DFT results

With GGA-PBE, we obtain for monoclinic Ni$_{8}$CoFe$_{2}$Mn [C2/m] (under uniaxial strain of +1% in the [100] direction) a density of states within about 0.4 eV of the Fermi level of 0.874 states/eV per atom, a spin polarisation near the Fermi level of -39.08 %, a largest spin moment on one atom of 3.206 μB, an energy relative to the unstrained cell of 0.884 meV/atom and a uniaxial stress, positive in tension of 2.524 GPa.

Calculations on orthorhombic MnPdPtCo [Pmmm] with GGA-PBE yield a density of states within about 0.4 eV of the Fermi level of 1.037 states/eV per atom and a largest spin moment on one atom of 3.538 μB.

With DFT-LDA, we obtain for spinel Ni$_{2}$ZnO$_{4}$ (remark: doubtful: the average over energy may be far from the value at the Fermi level itself, and can even change the other way) a density of states within about 0.4 eV of the Fermi level of 0.591 states/eV per atom and a spin polarisation near the Fermi level of 67.18 %.

With AM05, we obtain for PtMnSb [I-4m2] (remark: not the ground state) a density of states within about 0.4 eV of the Fermi level of 0.483 states/eV per atom and a largest spin moment on one atom of 4.013 μB. In the lab, PtMnSb (F-43m) shows an ordered moment of 4.02 μB (for Mn, XMCD sum rules).

Calculations on Ni4GaAl7 [R3m] with GGA-PBEsol yield a density of states within about 0.4 eV of the Fermi level of 0.425 states/eV per atom.

Calculations on Ti3Mo3Ge5 [Cm] with GGA-PBE yield a density of states within about 0.4 eV of the Fermi level of 0.816 states/eV per atom.

Calculations on InCuSe [Pma2] with rVV10 yield a density of states within about 0.4 eV of the Fermi level of 0.269 states/eV per atom.

With vdW-DF-cx, we obtain for trigonal PtVS$_{2}$Se$_{2}$ [P-3m1] ((0001) in-plane biaxial strain of -1.6%) a density of states within about 0.4 eV of the Fermi level of 0.448 states/eV per atom, a spin polarisation near the Fermi level of 58.25 % and a largest spin moment on one atom of 1.200 μB.

With WC, we obtain for orthorhombic Hf$_{3}$CN$_{2}$ [Cmcm] a density of states within about 0.4 eV of the Fermi level of 0.243 states/eV per atom.

With r²SCAN, we obtain for fcc cobalt (NM calculation) a density of states within about 0.4 eV of the Fermi level of 1.958 states/eV per atom.

With GGA-PBE, we obtain for monoclinic VNbTaN$_{3}$ [Pm] ((100) in-plane biaxial strain of +1.2%) a density of states within about 0.4 eV of the Fermi level of 0.142 states/eV per atom, an energy relative to the unstrained cell of 6.300 meV/atom and a mean in-plane stress, positive in tension of 8.383 GPa.

With SCAN, we obtain for HfMo2N3 [P-6m2] a density of states within about 0.4 eV of the Fermi level of 0.396 states/eV per atom.